First-principles data

According to HSE06+D3(BJ), Hf₂PtS₅Se (P3m1) (under uniaxial strain of +1% in the [11̄00] direction) (remark: without LO-TO splitting) has an ω_max(Γ) of 356 cm^-1.
At the optB88-vdW level, Cu₃Ir (I4/mmm) (remark: without LO-TO splitting) shows an ω_max(Γ) of 228 cm^-1.
At the rVV10 level, N₂Te₃O₂ (C2/c) (remark: without LO-TO splitting) shows an ω_max(Γ) of 754 cm^-1.
According to DFT-HSE06, Ta₂Ga (P6₃/mmc) (remark: without LO-TO splitting) has an ω_max(Γ) of 238 cm^-1.
According to DFT-PBEsol, wolframite-type indium orthovanadate (P2/c) ((001)-plane biaxial strain: +3%) (remark: without LO-TO splitting) has an ω_max(Γ) of 773 cm^-1. Measurements on unstrained InVO4 (Cmcm) find a highest zone-centre phonon of 918 cm⁻¹ (Raman).
At the r²SCAN+D3(BJ) level, RbBrF2 (R-3m) (-2.25% biaxial strain in the (0001) plane) (remark: without LO-TO splitting) shows an ω_max(Γ) of 461 cm^-1.
At the DFT-PBEsol level, CsC₂O₂ (C2/m) (remark: without LO-TO splitting) shows an ω_max(Γ) of 1780 cm^-1.
According to DFT (LDA), CaAgMgSi2 (I-4m2) (remark: without LO-TO splitting) has an ω_max(Γ) of 475 cm^-1.
According to DFT (LDA), Ca₂Cu₂AsSb (P6̄m2) (remark: without LO-TO splitting) has an ω_max(Γ) of 253 cm^-1.
At the DFT-HSE06 level, Ru₂RhAl₃ (Cmmm) (remark: without LO-TO splitting) shows an ω_max(Γ) of 349 cm^-1.
According to DFT-HSE06, Ba₃In₂As₃P (C2) (at 2 GPa) (remark: without LO-TO splitting) has an ω_max(Γ) of 316 cm^-1.
At the DFT-PBEsol level, SnGe2SiS8 (P-4) (on the lattice of SnGe2SiSe8) (remark: without LO-TO splitting) shows an ω_max(Γ) of 501 cm^-1.